stannite Cu2CdGeSe4 (I-42m): calculated and measured properties

Density
- calculated, HSE: 5.58 g/cm³
- calculated, r2SCAN+rVV10: 5.73 g/cm³
- calculated, r²SCAN: 5.646 g/cm³
- calculated, GGA-PBEsol: 5.741 g/cm³
- lab: 5.707 g/cm³ (stannite, 300 K, X-ray)

Lattice constant a
- calculated, r²SCAN: 5.777 Å
- calculated, HSE: 5.794 Å
- calculated, GGA-PBEsol: 5.739 Å
- lab: 5.749 Å (stannite, 300 K)

Band gap
- calculated, LDA: 0.00 eV
- calculated, GW (G0W0 from r2SCAN): 0.31 eV
- calculated, GAM: 0.00 eV
- calculated, AM05: 0.00 eV
- calculated, PBE0: 1.47 eV
- calculated, PBEsol+D3(BJ): 0.00 eV
- calculated, mBJ: 0.55 eV
- calculated, PBEsol+D3: 0.00 eV
- calculated, BLYP: 0.00 eV
- calculated, r²SCAN: 0.15 eV
- calculated, GGA-PBEsol: 0.00 eV
- calculated, TASK: 0.53 eV
- calculated, LAK: 0.44 eV
- calculated, vdW-DF2: 0.00 eV
- lab: 1.29 eV (300 K)
- lab: 1.2 eV (optical gap, taken as a direct gap, at 300 K, from a Tauc plot of absorption, on a single crystal)
- lab: 1.14 eV (powder, external quantum efficiency edge)